* Rb2NpPuBr8 (space group P-1): HSE06 calculated band gap 2.6 eV
* Ba4Sr (space group I4/m): r²SCAN calculated band gap 0.0 eV
* Fe2Pd2Pt (space group Immm): HSE06 calculated band gap 0.0 eV
* Li2Pb2WO6 (space group P-3): HSE06 calculated band gap 2.9 eV
* C11H11F3N2O3S (space group P-1): HSE06 calculated band gap 4.8 eV
* SbNS2Cl6 (space group Immm): HSE06 calculated band gap 2.6 eV
* VCr2Pt9 (space group P4/mmm): r²SCAN calculated band gap 0.0 eV
* MgFeNi2C (space group P4/mmm): HSE06 calculated band gap 0.0 eV
* CaMn2Cl6 (space group C2/m): HSE06 calculated band gap 4.9 eV
* SrP6N12H4 (space group Fmm2): HSE06 calculated band gap 6.0 eV
* NaYbSe2 (space group P63/mmc): r2SCAN+rVV10 calculated band gap 0.0 eV [experiment: NaYbSe2 (R-3m): band gap 1.9 eV (optical absorption)]
* Li2MgPd4Si (space group R-3m): HSE06 calculated band gap 0.0 eV
* Na3Li2IO6 (space group C2/m): HSE06 calculated band gap 4.2 eV
* KEuFeO3 (space group Cmcm): HSE06 calculated band gap 0.0 eV
* Hg2CrPaO6 (space group R-3): HSE06 calculated band gap 2.2 eV
* BaAcF5 (space group C2/c): HSE06 calculated band gap 8.7 eV
* BaSn2VF8 (space group P-1): HSE06 calculated band gap 2.0 eV
* Nd(HSeO3)(SeO3)·2H2O (space group P212121): HSE06 (remark: 4f levels left out) calculated band gap 6.2 eV
* Rb2MgNiH6 (space group P-3m1): r²SCAN calculated band gap 1.4 eV
* Sc5VN6 (space group C2/m): HSE06 calculated band gap 0.1 eV
* Tb2SiI2 (space group P-3m1): r2SCAN+rVV10 (remark: 4f levels left out) calculated band gap 0.1 eV
* RhPd4Al5 (space group P4/mmm): r²SCAN calculated band gap 0.0 eV
* LaPtGeO (space group P4/nmm): r²SCAN calculated band gap 0.0 eV
* BaSrZn2SnSi (space group P3m1): HSE06 calculated band gap 0.0 eV
* SrCa2TeO6 (space group R-3): HSE06 calculated band gap 5.2 eV
* ScPuI6 (space group C2/m): r2SCAN+rVV10 calculated band gap 1.0 eV
* TlGeVI6 (space group P312): HSE06 calculated band gap 0.5 eV
* Ba4PbBr10 (space group Immm): HSE06 calculated band gap 4.6 eV
* BaMnF6 (space group R-3m): HSE06 calculated band gap 5.3 eV
* CsLi3Y2S5 (space group Cmcm): HSE06 calculated band gap 3.5 eV
* LaAl3Ge3 (space group R-3): HSE06 calculated band gap 0.0 eV
* RbUIrO6 (space group Imma): HSE06 calculated band gap 1.1 eV